Computed values

[GGA-PBEsol] Pt4Au3Ag2Sn3 (P-3m1), at 6 GPa: mean atomic volume = 17 Å³ per atom
[GGA-PBEsol] VTiCN (P3m1, no. 156): total magnetic moment per atom = 0.2 Bohr magnetons per atom
[r2SCAN meta-GGA] Ni3Rb2S4 (Fmmm, no. 69): lattice constant a = 5.864 angstrom, b = 9.935 angstrom, lattice parameter c = 13.79 angstrom, mass density = 3.929 g/cc, mean NN distance = 2.465 angstrom; vs measured: a = 5.862, b = 9.937, c = 13.758 Å (on the paper's own axes)
[GGA-PBE] rocksalt scandium nitride (Fm-3m, no. 225): mass density = 4.262 g/cc, mean NN distance = 2.256 angstrom, lattice constant a = 4.513 angstrom, average nearest-neighbor distance at the 6-coordinate Sc site = 2.256 angstrom; vs measured: density = 4.21 g/cm³ (B1), a = 4.44 Å (diffraction)
[PW91] TlAgGe2O6 (R-3, no. 148) (remark: doubtful): hole conductivity effective mass (directional harmonic mean) = 2.319 mₑ
[DFT-LDA] ZrTiO4 (Cmmm), -0.75% uniaxial strain along [001]: computed Eg^dir = 2.324 eV; vs measured: unstrained ZrTiO4 (alloy, Pbcn): band gap = 3.65 eV (diffuse reflectance at room temperature)
[GGA-PBE] Pb3Sn2Si3 (R3m, no. 160), (0001) in-plane biaxial strain of -1%: mean atomic volume = 32 Å³ per atom
[GW (G₀W₀@PBEsol)] In3GaSe4 (P3m1): computed VBM–CBM gap = 0.9 eV
[GGA-PBEsol] Bi6YNa (P4/mmm, no. 123): lattice constant a = 4.824 angstrom, lattice parameter c = 9.985 angstrom, mass density = 9.758 g/cc, mean NN distance = 3.411 angstrom, min. Y–1NN distance = 3.411 angstrom, longest Y–X distance (X = first-shell neighbor) = 3.459 angstrom
[GGA-PBE] rutile germanium dioxide, (001) in-plane biaxial strain of +1.6%: lattice strain perpendicular to the (001) planes = -0.901 %
[MACE-MPA-0+D3(BJ) (machine-learned potential)] ZnSe (zinc selenide) (P63mc, no. 186), constrained to the ZnS lattice: C44 = 12.03 GPa, Voigt-Reuss-Hill Poisson ratio ν_VRH = 0.444, longitudinal sound velocity vl (polycrystalline) = 4.777 km/s, transverse elastic wave velocity in the polycrystal = 1.511 km/s, Debye temperature derived from elastic moduli = 190.2 K; vs measured: unstrained ZnSe (F-43m): longitudinal speed of sound = 4.58 km/s, transverse speed of sound = 2.46 km/s, Debye temperature = 273 K (from elastic constants, from measured elastic constants); unstrained ZnSe (sphalerite, F-43m): Poisson's ratio = 0.28 (CVD material)
[r2SCAN meta-GGA] Al7Cu4Ru (Pmmm, no. 47): DOS within ~0.4 eV of EF = 0.358 states/eV per atom
[GGA-PBE] FeCu5Ga3Sn (Cmcm): total magnetic moment per atom = 0.3 Bohr magnetons per atom
[GGA-PBEsol] ordered Si0.5Sn0.5 (P3m1, no. 156), (11-20) in-plane biaxial strain of -1%: DOS within ~0.2 eV of EF = 0.179 states/eV per atom, E_strained − E_unstrained = 1.718 meV per atom, mean in-plane stress σ∥ (positive = tensile) = -1.036 GPa
[GGA-PBE] VNbSe4 (Cmmm, no. 65) (remark: not the ground state): total magnetic moment per atom = 0.3 Bohr magnetons per atom
[PBE+D3] Sn3S4Se2, atomically thin sheet, -0.75% in-plane uniaxial strain perpendicular to the shortest lattice vector: hole conductivity effective mass (directional harmonic mean) = 0.410 mₑ
[HSE06 hybrid DFT] CaB6 (calcium hexaboride) (Pm-3m, no. 221), (110) in-plane biaxial strain of +2.4% (remark: doubtful: it includes the strain energy of another functional's geometry): E_strained − E_unstrained = 11.36 meV per atom
[SevenNet-l3i5 (machine-learned potential)] MoN (P63/mmc): mean atomic volume = 10 Å³ per atom; vs measured: MoN (P63mc): volume = 10.01 Å³/atom (diffraction)
[GGA-PBE] ZnW6SiSe6 (P-6, no. 174), [0001] axis strained uniaxially by +1.5%: average transverse strain = -0.463 %
[GGA-PBEsol] C40 VSi2 (P6422): mean atomic volume = 12 Å³ per atom; vs measured: volume = 12.82 Å³/atom (diffraction)
[PET-MAD-S 1.6 (machine-learned potential)] SnPbCs2Cl6 (P4/mmm, no. 123): arithmetic mean of the Voigt and Reuss shear moduli = 9.68 GPa, aggregate Young's modulus Y (VRH) = 25.65 GPa, C11 = 51.41 GPa, C12 = 11.03 GPa, C13 = 10.71 GPa, C33 = 51.81 GPa
[r²SCAN+rVV10] Ge2Ga2Te5 (P-3m1, no. 164), (0001) in-plane biaxial strain of +2%: lattice strain perpendicular to the (0001) planes = -2.021 %
[HSE06 hybrid DFT] VTaLi2O6 (P4/m, no. 83): computed Eg^dir = 2.092 eV
[DFT-LDA] Al2GaInSb4 (Cm, no. 8): lowest optical-branch frequency at the BZ center (negative for an imaginary mode) = 39.11 cm⁻¹
[PBE+U] Co12GdTmP7 (P-6, no. 174): ΔHf = -0.8 eV per atom
[MACE-MPA-0 (machine-learned potential)] merenskyite (palladium ditelluride), [1-100] axis strained uniaxially by +1%: E_strained − E_unstrained = 0.474 meV per atom, uniaxial stress σ (positive in tension) = 0.603 GPa
[GGA-PBE] ordered Ga0.5Al0.5P (P-4m2, no. 115), [100] axis strained uniaxially by -0.8% (remark: without LO-TO splitting): highest optical phonon frequency at Γ = 426 cm⁻¹
[r²SCAN+rVV10] AuO2F6 (P-1, no. 2), external pressure of 4.5 GPa: computed VBM–CBM gap = 0.0 eV
[GGA-PBE] In3As2Sb (Cm, no. 8): mass density = 5.348 g/cc, mean NN distance = 2.709 angstrom, lattice constant a = 23.27 angstrom, b = 4.488 angstrom, lattice parameter c = 7.767 angstrom, angle between the a and c axes of the conventional cell = 109.4 °
[GGA-PBEsol] SrMg3 (P63/mmc), +0.75% biaxial strain in the (0001) plane: mean atomic volume = 29 Å³ per atom
[r2SCAN meta-GGA] FeSi-type ruthenium monosilicide (P213, no. 198): bulk modulus B0 = 222 GPa
[SevenNet-0 (machine-learned potential)] NiPt3Si4 (Pm, no. 6) (remark: without LO-TO splitting): highest optical phonon frequency at Γ = 359 cm⁻¹